Computed values

crystal; symmetry; case; lab value; method; result
Li2PtGa; F-43m; -; -; PBEsol; "elastic constant C44 67.10 GPa; Poisson's ratio (Hill average) 0.326"
AgCuAl2; R3m; -; -; PET-OMAD-S (machine-learned potential); "elastic constant C44 10.01 GPa; Poisson's ratio (Hill average) 0.404; longitudinal speed of sound in a polycrystal 4.525 km/s; transverse speed of sound in a polycrystal 1.814 km/s; elastic Debye temperature 248.3 K"
AuGa2; Fm-3m; -; Debye temperature = 140 K (from 197Au recoil-free fraction, Mössbauer recoil-free fraction); PBEsol; "elastic constant C44 26.48 GPa; Poisson's ratio (Hill average) 0.398; longitudinal speed of sound in a polycrystal 3.367 km/s; transverse speed of sound in a polycrystal 1.384 km/s; elastic Debye temperature 175.6 K"
delafossite CuScO2; R-3m; -; -; PET-OMat-S (machine-learned potential); "elastic constant C44 20.00 GPa; Poisson's ratio (Hill average) 0.349; longitudinal speed of sound in a polycrystal 6.662 km/s; transverse speed of sound in a polycrystal 3.212 km/s; elastic Debye temperature 456.4 K"
wurtzite InN; P63mc; at 1.5 GPa; "InN (P63mc): C44 = 55 GPa (film, grazing-incidence inelastic x-ray scattering); InN (wurtzite, P63mc) at ambient pressure: Debye temperature = 660 K (calorimetric, calorimetry)"; PET-OMAD-S (machine-learned potential); "elastic constant C44 42.87 GPa; Poisson's ratio (Hill average) 0.342; longitudinal speed of sound in a polycrystal 5.380 km/s; transverse speed of sound in a polycrystal 2.636 km/s; elastic Debye temperature 354.7 K"
BaCd2Sb2; P-3m1; -; -; PBEsol; "elastic constant C44 8.83 GPa; Poisson's ratio (Hill average) 0.330; longitudinal speed of sound in a polycrystal 3.129 km/s; transverse speed of sound in a polycrystal 1.576 km/s; elastic Debye temperature 166.7 K"
delafossite CuAlO2; R-3m; P = 8 GPa; -; PET-OMAD-S (machine-learned potential); "elastic constant C44 27.88 GPa; Poisson's ratio (Hill average) 0.336"
ZrAl3; Pm-3m; using the ZrIr3 cell parameters; unstrained ZrAl3 (I4/mmm): Poisson's ratio = 0.19 (single crystal), Debye temperature = 577 K (single crystal, 295 K, from elastic constants, ultrasonic velocities); PBE; "elastic constant C44 107.0 GPa; Poisson's ratio (Hill average) 0.246; longitudinal speed of sound in a polycrystal 7.778 km/s; transverse speed of sound in a polycrystal 4.514 km/s; elastic Debye temperature 596.2 K"
defect chalcopyrite ZnGa2S4; I-4; -; -; PET-OMAD-S (machine-learned potential); "elastic constant C44 42.79 GPa; Poisson's ratio (Hill average) 0.230; longitudinal speed of sound in a polycrystal 4.751 km/s; transverse speed of sound in a polycrystal 2.814 km/s; elastic Debye temperature 339.6 K"
ordered Ga0.75Al0.25P; P-4m2; -; -; PET-OMAD-S (machine-learned potential); "elastic constant C44 57.18 GPa; Poisson's ratio (Hill average) 0.266; Vickers hardness (empirical estimate) 6.647 GPa; longitudinal speed of sound in a polycrystal 6.108 km/s; transverse speed of sound in a polycrystal 3.449 km/s; elastic Debye temperature 419.4 K"
B2 MgAu; Pm-3m; -; -; PBEsol; "elastic constant C44 58.60 GPa; Poisson's ratio (Hill average) 0.341; longitudinal speed of sound in a polycrystal 3.595 km/s; transverse speed of sound in a polycrystal 1.765 km/s; elastic Debye temperature 228.2 K"
ScCu2In; Fm-3m; using the TiCu2In cell parameters; -; LDA; "elastic constant C44 107.8 GPa; Poisson's ratio (Hill average) 0.319; longitudinal speed of sound in a polycrystal 5.575 km/s; transverse speed of sound in a polycrystal 2.874 km/s; elastic Debye temperature 395.8 K"
CdIn2; Fm-3m; -; -; PBEsol; "elastic constant C44 6.63 GPa; Drude plasma energy (mean over directions) 7.875 eV; resistivity times mean free path, ρλ (mean over directions) 10.03 10⁻¹⁶ Ω m²; Poisson's ratio (Hill average) 0.431; longitudinal speed of sound in a polycrystal 2.663 km/s; transverse speed of sound in a polycrystal 0.926 km/s"
InAg2Sb; P-6m2; -; -; PET-MAD-S 1.6 (machine-learned potential); "elastic constant C44 22.12 GPa; Poisson's ratio (Hill average) 0.434"
bcc Cr; -; P = 4 GPa; "Cr (Im-3m) at ambient pressure: longitudinal speed of sound = 6.608 km/s (polycrystal, 293 K), transverse speed of sound = 4.03 km/s (isotropic), Debye temperature = 630 K (low-temperature value); Cr (bcc, Im-3m) at ambient pressure: C44 = 99 GPa (298 K), Poisson's ratio = 0.21"; PBEsol; "elastic constant C44 106.2 GPa; Poisson's ratio (Hill average) 0.306; longitudinal speed of sound in a polycrystal 7.820 km/s; transverse speed of sound in a polycrystal 4.137 km/s; elastic Debye temperature 619.7 K"
TiHfCAs; P4/mmm; -; -; SevenNet-0 (machine-learned potential); "elastic constant C44 55.17 GPa; Poisson's ratio (Hill average) 0.309; longitudinal speed of sound in a polycrystal 6.016 km/s; transverse speed of sound in a polycrystal 3.163 km/s; elastic Debye temperature 422.3 K"
WRu2Al; Fm-3m; -; -; r2SCAN; "elastic constant C44 127.6 GPa; Drude plasma energy (mean over directions) 4.023 eV; resistivity times mean free path, ρλ (mean over directions) 9.053 10⁻¹⁶ Ω m²; Poisson's ratio (Hill average) 0.405"
LaRu2P2; I4/mmm; -; -; PET-OMAD-S (machine-learned potential); "elastic constant C44 45.35 GPa; Poisson's ratio (Hill average) 0.253; longitudinal speed of sound in a polycrystal 4.998 km/s; transverse speed of sound in a polycrystal 2.873 km/s; elastic Debye temperature 368.9 K"
TaVC2; P-6m2; -; -; SevenNet-l3i5 (machine-learned potential); "elastic constant C44 59.62 GPa; Poisson's ratio (Hill average) 0.303; longitudinal speed of sound in a polycrystal 5.943 km/s; transverse speed of sound in a polycrystal 3.160 km/s; elastic Debye temperature 479.6 K"
AgMgPdSn; F-43m; -; -; PBEsol; "elastic constant C44 56.30 GPa; Poisson's ratio (Hill average) 0.381"
BaPb2As2; P-3m1; -; -; PBEsol; "elastic constant C44 18.36 GPa; Poisson's ratio (Hill average) 0.406"
AgAl; I4_1/amd; -; -; PET-OMAD-S (machine-learned potential); "elastic constant C44 13.53 GPa; Poisson's ratio (Hill average) 0.403; longitudinal speed of sound in a polycrystal 4.261 km/s; transverse speed of sound in a polycrystal 1.716 km/s; elastic Debye temperature 229.0 K"
YAg2; I4/mmm; -; -; PET-OMAD-S (machine-learned potential); "elastic constant C44 37.77 GPa; Poisson's ratio (Hill average) 0.321"
LiIrGa2; Fm-3m; at 9 GPa; -; PBEsol; "elastic constant C44 104.4 GPa; Poisson's ratio (Hill average) 0.379"